Y3Si2F in P-4m2, no. 115 by GGA-PBE -> density of states within about 0.4 eV of the Fermi level 0.671 states/eV per atom
Sb2Se2Te, atomically thin sheet, two layers, parallel, Se over Te by PBE+D3(BJ) -> binding energy of the two layers 0.247 J/m²
indium gallium sulfide InGaS2, atomically thin sheet by PBE+D3 (remark: doubtful) -> electron affinity 4.5 eV
cesium potassium tin phosphide CsKSn2P2 in P3m1, no. 156, 2 + 2 superlattice by GGA-PBEsol -> electron effective mass 0.14 m_e
TaNbAsP in Imm2, no. 44, 1 + 1 superlattice by RPBE -> volume 17 Å³/atom
cubic barium zirconium oxide in Pm-3m, no. 221 by GGA-PBE -> volume 15 Å³/atom [observed: volume 14.73 Å³/atom (diffraction)]
silver yttrium telluride AgYTe2 in I-42d, no. 122 by GGA-PBE -> electron effective mass 0.67 m_e
TaP2 in I4/mmm by GGA-PBE -> formation energy -0.5 eV/atom
Fe-W compound FeW in Pm-3m, no. 221, 1 + 1 superlattice by RPBE -> magnetic moment 0.9 μB/atom
Fe-Co-Ni compound FeCoNi in Pmm2, no. 25, 1 + 1 superlattice by GGA-PBE -> formation energy 0.0 eV/atom
Zn2SeTe in P3m1, no. 156 by GGA-PBE -> calculated band gap 0.5 eV [observed: ZnSe0.5Te0.5 (alloy, F-43m): band gap 2.12 eV]
KNaTaNbO6 in R3, no. 146, 1 + 1 superlattice by BLYP -> calculated band gap 2.2 eV